Computed values

formula & symmetry & case & theory & minimum direct band gap E$_{g}$ (G0W0 on r2SCAN) [eV] & energy difference between the lowest direct and fundamental quasiparticle gaps (G₀W₀, r²SCAN starting point) [eV] & observed \\
\hline
Si3AsP2Cl3 & P31m & start: r²SCAN & G₀W₀@r2SCAN & 4.24 & 0.58 & - \\
AuCl & P42/ncm & start: r²SCAN & G₀W₀@r2SCAN & 3.32 & 0.00 & - \\
ZrCuSiAs-type LaZnAsO & P4/nmm, No. 129 & - & G₀W₀@r2SCAN & 1.61 & 0.00 & band gap = 1.5 eV (tetragonal ZrCuSiAs-type, quoted from earlier work) \\
RhSeCl & P6$_{3}$mc, No. 186 & start: r²SCAN & G₀W₀@r2SCAN & 2.25 & 0.17 & - \\
Rb$_{2}$HgTe$_{2}$ & C2/m, No. 12 & - & G₀W₀@r2SCAN & 3.43 & 0.14 & - \\
tricalcium diphosphide & Pnma, No. 62 & start: r²SCAN & G₀W₀@r2SCAN & 1.88 & 0.00 & - \\
BiRuTe & P2$_{1}$/c, No. 14 & start: r²SCAN & G₀W₀@r2SCAN & 0.99 & 0.33 & - \\
Zn$_{3}$Ge$_{2}$Te$_{5}$ & P3m1, No. 156 & start: r²SCAN & G₀W₀@r2SCAN & 1.63 & 0.02 & - \\
NaSrAs & Pnma & - & G₀W₀@r2SCAN & 2.10 & 0.00 & - \\
CdInAsS & R3m, No. 160 & - & G₀W₀@r2SCAN & 1.04 & 0.00 & - \\
Na$_{2}$MgH$_{4}$ & I4/mmm, No. 139 & start: r²SCAN & G₀W₀@r2SCAN & 6.72 & 0.49 & - \\
SrZnSnSe$_{4}$ & I222, No. 23 & start: r²SCAN & G₀W₀@r2SCAN & 3.20 & 0.29 & - \\